First-principles data

At the Stillinger-Weber (force field) level, 15R-SZn (uniaxially strained by -3% along [1-100]) shows a volume of 19.6 Å³ per atom. When unstrained SZn (15-layer polytype, R3m) is measured, the volume is 19.85 Å³/atom (diffraction).

According to MS2, sphalerite-type CdTe has a volume of 34.6 Å³ per atom. In experiments on it, the volume is 34.01 Å³/atom (diffraction).

At the PBEsol level, Sc3RhNi2 [P4/mmm] shows a volume of 15.6 Å³ per atom.

According to PBEsol, PdPt2Sn4 [Cm] has a volume of 20.4 Å³ per atom.

According to rev-vdW-DF2, Hg4ZnSe2Te3 [Imm2] has a volume of 32.8 Å³ per atom.

At the PBEsol level, CdP3SbSi2Zn [P1] shows a volume of 21.7 Å³ per atom.

At the r2SCAN level, InAl5As4Sb2 [P3m1] shows a volume of 25.8 Å³ per atom.

At the PBEsol level, Ta2Nb2Pt [Cm] (+3.6% uniaxial strain along [010]) shows a volume of 17.2 Å³ per atom.

According to TM, Co2GaGe2 [P-3m1] has a volume of 13.2 Å³ per atom.

At the PET-MAD-S 1.6 (machine-learned potential) level, half-Heusler CoSbTi [F-43m] ((001) in-plane biaxial strain of -0.75%) shows a volume of 16.5 Å³ per atom.

At the r2SCAN level, AlPd2SrTi [I-4m2] shows a volume of 20.5 Å³ per atom.

According to PBEsol, O4SnZr [P212121] has a volume of 11.1 Å³ per atom.